| compound | space group | system | functional | remark | result | experimental value |
|---|---|---|---|---|---|---|
| CuAu-I Ga0.5Al0.5As | - | - | revPBE+D3(BJ) | - | computed widest gap near the Fermi level 1.264 eV; computed gap between filled and empty levels 1.264 eV | - |
| molybdenite (MoS2) | P63/mmc, hexagonal | neutral S vacancy defect (Vac_S), 24-atom supercell at +0.75% (0001) epitaxial strain | HSE06@PBE | - | computed widest gap near the Fermi level 0.693 eV; computed gap between filled and empty levels 0.693 eV | - |
| ordered Ga0.5In1.5O3 | R3, rhombohedral | - | r2SCANh | - | computed widest gap near the Fermi level 2.844 eV; computed gap between filled and empty levels 2.844 eV | - |
| β-Si3N4 | P63/m, hexagonal | C incorporated on the N sublattice (C_N) (site 1 of 2), 12.5% C doping | PBE+D3(BJ) | - | computed widest gap near the Fermi level 2.511 eV; computed gap between filled and empty levels 0.000 eV | undoped Si3N4 (amorphous): band gap = 5.0 eV (approximate value) |
| Zn2MgTe3 | P3m1, trigonal | neutral antisite Zn on the Te sublattice (Zn_Te) (site 5 of 6), 36 atoms per supercell | GGA-PBEsol | doubtful: the moment doesn't fit the electron count, so bands are partly filled on this k-mesh | computed widest gap near the Fermi level 0.427 eV; computed gap between filled and empty levels 0.000 eV | - |
| ordered Sn0.25Si0.75 | P-4m2, tetragonal | - | GGA-PBE | - | computed widest gap near the Fermi level 0.227 eV; computed gap between filled and empty levels 0.227 eV | - |
| Hg2Zn3S4Se | Cm | - | HSE06@PBE | - | computed widest gap near the Fermi level 1.259 eV; computed gap between filled and empty levels 1.259 eV | - |
| MgO | Fm-3m | - | PBE0@PBE | - | computed widest gap near the Fermi level 7.328 eV; computed gap between filled and empty levels 7.328 eV | band gap = 7.6 eV |
| Pb2ZrTiO6 | P4mm | neutral Zr interstitial, 30-atom cell | GGA-PBEsol | - | computed widest gap near the Fermi level 1.479 eV; computed gap between filled and empty levels 0.081 eV | - |
| ordered In0.25Al0.75N | Cm, monoclinic | neutral N vacancy defect (Vac_N) (site 3 of 4), 32 atoms per supercell | GGA-PBEsol | doubtful: the moment doesn't fit the electron count, so bands are partly filled on this k-mesh | computed widest gap near the Fermi level 2.085 eV; computed gap between filled and empty levels 0.000 eV | - |
| B1 AgCl | - | neutral interstitial Ag (Ag_i), 32 atoms per supercell | r²SCAN | - | computed widest gap near the Fermi level 1.096 eV; computed gap between filled and empty levels 0.000 eV | undoped AgCl (Fm-3m): band gap = 3.25 eV (0 K, indirect) |
| ordered Sn0.25Ge0.75S0.5Se0.5 | Pm, monoclinic | neutral antisite Sn on the Ge sublattice (Sn_Ge) (site 4 of 4), 32 atoms per supercell | r2SCAN+rVV10 | - | computed widest gap near the Fermi level 1.054 eV; computed gap between filled and empty levels 1.054 eV | - |
| Al3As2Sb | P3m1, trigonal | - | GGA-PBEsol | - | computed widest gap near the Fermi level 0.678 eV; computed gap between filled and empty levels 0.678 eV | - |
| ordered Mg0.75Zn0.25F2 | Pmmm, orthorhombic | Ag incorporated on the Mg sublattice (Ag_Mg) (site 3 of 3), 1 of 9 replaced | GGA-PBEsol | - | computed widest gap near the Fermi level 3.485 eV; computed gap between filled and empty levels 0.018 eV | - |
| Sn2Ge5Si5 | P1, triclinic | - | PBE0 | - | computed widest gap near the Fermi level 1.258 eV; computed gap between filled and empty levels 1.258 eV | - |
| alpha-cristobalite SiO2 | P41212, tetragonal | - | HSE06@PBE | - | computed widest gap near the Fermi level 7.429 eV; computed gap between filled and empty levels 7.429 eV | SiO2 (amorphous, fused silica): band gap = 9.0 eV (298 K) |
| TiO2 | P6222 | - | HSE | - | computed widest gap near the Fermi level 5.076 eV; computed gap between filled and empty levels 5.076 eV | TiO2 (phase not stated): band gap = 3.2 eV |
| MoTe2 | - | sheet | GGA-PBEsol | - | computed widest gap near the Fermi level 1.205 eV; computed gap between filled and empty levels 1.205 eV | - |
| Zn6S2Se3Te | P3m1, trigonal | neutral Se vacancy defect (Vac_Se) (site 1 of 3), 36 atoms per supercell | GGA-PBEsol | - | computed widest gap near the Fermi level 0.356 eV; computed gap between filled and empty levels 0.356 eV | - |
| SnRbCsI6 | F-43m, cubic | neutral antisite Cs on the Rb sublattice (Cs_Rb), 36 atoms per supercell | HSEsol | - | computed widest gap near the Fermi level 2.050 eV; computed gap between filled and empty levels 0.588 eV | - |
| MgK2H4 | I4/mmm, tetragonal | O incorporated on the H sublattice (O_H) (2-fold site), doped with 2.78% oxygen and biaxially strained by +3.6% in the (001) plane | MS2 | doubtful: the moment doesn't fit the electron count, so bands are partly filled on this k-mesh | computed widest gap near the Fermi level 4.011 eV; computed gap between filled and empty levels 0.000 eV | - |
| hexagonal GaP | - | - | r²SCAN | - | computed widest gap near the Fermi level 1.738 eV; computed gap between filled and empty levels 1.738 eV | GaP (P63mc): band gap = 2.19 eV (nanostructure, film, 10 K, photoluminescence excitation) |
| magnesite (MgCO3) | - | neutral O vacancy defect (Vac_O), 30 atoms per supercell | optB88-vdW | - | computed widest gap near the Fermi level 3.444 eV; computed gap between filled and empty levels 3.444 eV | - |
| ordered Ge1.5Si1.5N4 | R3, rhombohedral | Hf incorporated on the Si sublattice (Hf_Si), 1 of 6 replaced | HSE06@PBE | - | computed widest gap near the Fermi level 3.769 eV; computed gap between filled and empty levels 3.769 eV | - |
| ordered Ge0.125Si0.875 | Pm, monoclinic | Ga incorporated on the Si sublattice (Ga_Si) (site 7 of 7), 1 of 28 replaced | r²SCAN | - | computed widest gap near the Fermi level 0.320 eV; computed gap between filled and empty levels 0.000 eV | - |
| orthorhombic BaSi2 | Pnma, orthorhombic | As incorporated on the Si sublattice (As_Si) (site 1 of 3), 1 of 16 replaced | WC | - | computed widest gap near the Fermi level 0.571 eV; computed gap between filled and empty levels 0.000 eV | undoped BaSi2 (orthorhombic, BaSi2 type, Pnma): band gap = 1.3 eV (300 K, indirect; one of two listed values) |
| CdZnC4N4S4 | I-4 | neutral N-on-S antisite, 28-atom cell | HSE06@PBE | - | computed widest gap near the Fermi level 2.845 eV; computed gap between filled and empty levels 1.792 eV; net spin moment of the cell 1 μB; largest spin moment on one atom 0.192 μB | - |
| Al2In2BAs5 | P1, triclinic | - | GGA-PBE | - | computed widest gap near the Fermi level 0.385 eV; computed gap between filled and empty levels 0.385 eV | - |
| ordered Mg0.2Cd0.8Se0.6Te0.4 | Cm, monoclinic | neutral Te vacancy defect (Vac_Te) (next to 4 Cd), 30 atoms per supercell | DFT-LDA | - | computed widest gap near the Fermi level 1.310 eV; computed gap between filled and empty levels 1.310 eV | - |
| MgCd2ZnS4 | P3m1 | - | HSE | - | computed widest gap near the Fermi level 2.634 eV; computed gap between filled and empty levels 2.634 eV | - |
| InAl3O6 | Cm | - | GGA-PBE | - | computed widest gap near the Fermi level 3.345 eV; computed gap between filled and empty levels 3.345 eV | - |
| zinc-blende CdS | - | neutral interstitial S (S_i), 32 atoms per supercell | HSE06@PBE | - | computed widest gap near the Fermi level 1.755 eV; computed gap between filled and empty levels 1.755 eV | undoped CdS (cubic, F-43m): band gap = 2.5 eV (298 K) |